Computed values

[SOGGA] titanium ruthenium germanide TiRuGe in Pnma, No. 62, neutral Ru on the Ti site, 24-atom cell: mean density of states in a window of roughly ±0.4 eV centred on E_F = 0.600 states/eV per atom
[r2SCAN+rVV10] scandium gallium aluminum nitride Sc2Ga3AlN6 in Cmmm, No. 65: directionally averaged hole effective mass (harmonic mean) = 0.407 m_0
[AM05] Y-Hf-Pt compound YHfPt6 in P4/mmm, No. 123: mean density of states in a window of roughly ±0.4 eV centred on E_F = 0.512 states/eV per atom
[HSE] Hf-Pd-Cu compound HfPdCu in P4/nmm, No. 129, Co-on-Pd substitution, 1 in 8: mean density of states in a window of roughly ±0.4 eV centred on E_F = 0.286 states/eV per atom
[r²SCAN] Zn7HgSeTe7 in Pm, No. 6, Sb-on-Te substitution (site 3 of 7), 1 in 14: lattice parameter a = 7.422 angstrom, b lattice parameter = 4.308 angstrom, c-axis length = 14.27 angstrom, average distance from the dopant site to its 4 nearest neighbors = 2.624 angstrom, volume change per atom = -0.454 %
[HSE] PdPt7Ge3Si5 in Pm, No. 6, neutral Pd on the Ge site (next to 2 Ge, 2 Pd and 4 Pt), 32-atom cell, from the pure elements (remark: doubtful: it includes the strain energy of another functional's geometry): E_form = 0.01 eV
[HISS] Cu3Nb2O8 in P-1 (remark: not the ground state): computed E_gap (HOMO-LUMO) = 3.840 eV, maximum local spin moment = 0.792 μB [experiment: ordered moment 0.69 μB (triclinic, polar helicoidal magnetic phase, powder, for Cu, 1.6 K)]
[GGA-PBEsol] AlIn3P2Sb2 in Fmm2, No. 42, neutral native Al interstitial, 32-atom cell, from the pure elements: E_form = 1.68 eV